DFT results

PBEsol run on Pd2InAl2 (C2/m, No. 12) finished: density of states N(E) averaged over approximately EF ± 0.4 eV = 0.273 states/eV per atom, Γ-point frequency of the computational cell's topmost phonon branch = 328.8 cm^-1
PBEsol run on MgCd2Zn3S6 (Pmm2, No. 25) finished: hole effective mass mh* harmonically averaged over directions = 0.441 m₀, GH = 24.16 GPa, Hill-averaged Young's modulus = 64.88 GPa, Poisson's ratio from the Hill-averaged bulk and shear moduli = 0.342, isotropic aggregate VP = 4.954 km s⁻¹
r²SCAN+rVV10 run on HfFe4Pd (F-43m, No. 216), under +6.75% shear between [110] and [001] finished: magnetization M = 1.59 Bohr magnetons per atom
PBEsol run on Lu2C3N6 (R-3c), on the lattice of Sc2C3N6 (remark: without LO-TO splitting) finished: highest Γ-point phonon frequency = 2327 cm^-1; vs observed: unstrained Lu2C3N6 (R-3c): highest zone-centre phonon 2080 cm⁻¹ (infrared)
HSE06 run on Cd2Si2P3Sb (C2, No. 5) finished: heat of formation = -0.17 eV atom⁻¹
PET-MAD-S 1.6 (machine-learned potential) run on Zn7Se3Te4 (R3m, No. 160) finished: GH = 26.56 GPa, Hill-averaged Young's modulus = 68.00 GPa, elastic stiffness constant C11 = 91.41 GPa, elastic stiffness constant C12 = 33.23 GPa, elastic stiffness constant C13 = 28.50 GPa, elastic stiffness constant C33 = 100.8 GPa
r2SCAN run on pilsenite (Bi4Te3) (R-3m, No. 166) finished: average volume per atom = 36.0 Å3/atom; vs observed: volume 34.22 Å³/atom (diffraction)
HISS run on Li3VTe4 (P-43m, No. 215) finished: incompressibility = 8 GPa
r2SCAN run on Ti4C2SbTe (P-6m2, No. 187) finished: theoretical density = 6.422 g cm⁻³, avg. NN distance rNN = 2.349 Å, unit-cell edge length a = 3.299 Å, c = 12.75 Å, avg. NN distance at the Ti site (3 neighbors) = 2.181 Å
M06-SX run on WO3 (P21/c, No. 14), under +2.4% shear between [001] and [010] finished: calculated minimum vertical band gap = 3.743 eV; vs observed: unstrained WO3 (monoclinic, P21/c): band gap 2.8 eV
revTPSS run on Pd3Ge (Pm-3m, No. 221) finished: density of states N(E) averaged over approximately EF ± 0.2 eV = 0.292 states/eV per atom, average Fermi velocity = 2.222 10⁵ m/s
HSE06 run on Ti3Mo3Ge2Si (P-62m), +1% uniaxial strain along [0001] finished: lowest zone-center optical phonon frequency (negative if imaginary) = 112.1 cm^-1
r2SCAN run on Sr2YS3 (P-3m1, No. 164) finished: bulk resistivity at room temperature = 38.6 uOhm cm
PET-MAD-S 1.6 (machine-learned potential) run on SnGe5S2Te4 (Cm), -1% uniaxial strain along [100] finished: average volume per atom = 26.7 Å3/atom
r2SCAN run on GaAl2Sb3 (Imm2, No. 44) finished: GH = 32.94 GPa, Hill-averaged Young's modulus = 82.40 GPa, Poisson's ratio from the Hill-averaged bulk and shear moduli = 0.251, empirically predicted hardness HV = 4.974 GPa, isotropic aggregate VP = 4.635 km s⁻¹
r²SCAN+D3(BJ)-ATM run on K2CdSiO4 (I-4, No. 82) finished: average volume per atom = 15.5 Å3/atom
HSE06 run on Ba2SrSeO6 (Fm-3m) finished: calculated minimum vertical band gap = 4.721 eV
PBEsol run on hexagonal WC (P-6m2), +2.4% uniaxial strain along [0001] finished: average volume per atom = 10.5 Å3/atom; vs observed: unstrained WC (P-6m2): volume 10.38 Å³/atom (300 K, diffraction)
r2SCAN run on K2HgSe (Fm-3m) finished: hole effective mass mh* harmonically averaged over directions = 0.608 m₀
HSE06 run on ScAuGe (P63mc, No. 186), uniaxially strained by +0.5% along [11-20] finished: average volume per atom = 18.6 Å3/atom; vs observed: unstrained ScAuGe (P63mc): volume 18.34 Å³/atom (diffraction)
r2SCAN run on Al7P6Sb (R3m, No. 160) finished: lowest zone-center optical phonon frequency (negative if imaginary) = 45.51 cm^-1
HSE06 run on V6Mo (R-3), -3% biaxial strain in the (0001) plane finished: average volume per atom = 13.4 Å3/atom
r2SCAN run on CaO2 (Immm, No. 71), under an applied pressure of 5 GPa finished: distance from calcium to the furthest atom in its first coordination sphere = 2.381 Å, (V − V0)/V0 = -4.340 %
LDA run on SnHg3Se2Te2 (Fmm2, No. 42) (remark: doubtful: it includes the strain energy of another functional's geometry) finished: heat of formation = -0.16 eV atom⁻¹
ωB97X run on AgSnF3 (P1) finished: calculated energy gap = 7.40 eV
PET-MAD-S 1.6 (machine-learned potential) run on HgZn7S8 (P3m1) (remark: without LO-TO splitting) finished: highest Γ-point phonon frequency = 347 cm^-1
r2SCAN run on Pb3Ge3S2Se2Te2 (Cm, No. 8) finished: average volume per atom = 28.2 Å3/atom
HSE06 run on V9Ti2Re (Cmmm, No. 65), biaxially strained by +1% in the (010) plane finished: calculated energy gap = 0.00 eV
vdW-DF run on CaPtGaAl2 (I4mm, No. 107) finished: heat of formation = -0.81 eV atom⁻¹
HSE06 run on BaAuGe2 (R-3m, No. 166) finished: density of states N(E) averaged over approximately EF ± 0.2 eV = 0.266 states/eV per atom, average Fermi velocity = 7.785 10⁵ m/s
PBEsol run on Cd3Pt4Cu (I4/mmm, No. 139) finished: density of states N(E) averaged over approximately EF ± 0.2 eV = 0.300 states/eV per atom, GH = 57.11 GPa, Hill-averaged Young's modulus = 155.0 GPa, elastic stiffness constant C11 = 231.9 GPa, elastic stiffness constant C12 = 149.9 GPa, elastic stiffness constant C13 = 160.8 GPa
LDA run on PtNi (R-3m, No. 166), biaxially strained by +0.5% in the (11-20) plane finished: magnetization M = 0.46 Bohr magnetons per atom; vs observed: unstrained PtNi (disordered, Fm-3m): saturation moment per atom 0.25 μB (disordered, vibrating sample magnetometer)